{"formula": "Sc2V3O8", "sg": "C2/m", "xc": "MACE-MPA-0 (machine-learned potential)", "volume [Å³ per atom]": 11.4}
{"formula": "KHg4As3", "sg": "P4/mmm", "xc": "PBEsol", "volume [Å³ per atom]": 25.1}
{"formula": "KNbO3", "sg": "Pm-3m, no. 221", "xc": "PBE0", "volume [Å³ per atom]": 12.6, "measured": "KNbO3 (P4mm): volume = 12.98 Å³/atom (diffraction)"}
{"formula": "Au2SnSb2", "sg": "R-3m, no. 166", "xc": "PBEsol", "volume [Å³ per atom]": 23.5}
{"formula": "Sc3RuCoAlGa3", "sg": "P-6, no. 174", "xc": "PBEsol", "volume [Å³ per atom]": 16.1}
{"formula": "Mg6SeSTe4", "sg": "Cm, no. 8", "xc": "PBEsol", "remark": "doubtful: it relaxed to a cell whose proportions differ from the given one's by over 8%", "volume [Å³ per atom]": 30.0}
{"formula": "K4Ag3AuC8", "sg": "Fmmm", "xc": "r2SCAN", "volume [Å³ per atom]": 24.6}
{"formula": "TaMo8", "sg": "I4/mmm, no. 139", "xc": "PET-MAD-S 1.6 (machine-learned potential)", "volume [Å³ per atom]": 16.0}
{"formula": "Y2S3", "sg": "Pnma, no. 62", "xc": "PBEsol", "volume [Å³ per atom]": 20.7, "measured": "Y2S3 (P21/m): volume = 23.57 Å³/atom (293 K, diffraction)"}
{"formula": "HgBi2", "sg": "P-3m1", "xc": "r2SCAN", "volume [Å³ per atom]": 33.9}
{"formula": "TaNbMnB4", "sg": "Imm2, no. 44", "xc": "MACE-MPA-0 (machine-learned potential)", "volume [Å³ per atom]": 9.7}
{"formula": "Ag3AsS4", "sg": "I-42m, no. 121", "xc": "PET-OMat-S+D3(BJ) (machine-learned potential)", "volume [Å³ per atom]": 22.2, "measured": "Ag3AsS4 (Pmn21): volume = 22.33 Å³/atom (diffraction)"}
{"formula": "BaYAuTe3", "sg": "Cmcm, no. 63", "xc": "PBEsol", "volume [Å³ per atom]": 30.7}
{"formula": "BaPd2Au", "sg": "R-3m, no. 166", "xc": "MACE-MPA-0 (machine-learned potential)", "volume [Å³ per atom]": 25.8}
{"formula": "Cs2K2Mg4SbAs3", "sg": "I4mm, no. 107", "xc": "HSE06", "volume [Å³ per atom]": 31.1}
{"formula": "Co2Pd2Ni5", "sg": "C2/m, no. 12", "xc": "r2SCAN+rVV10", "volume [Å³ per atom]": 11.5}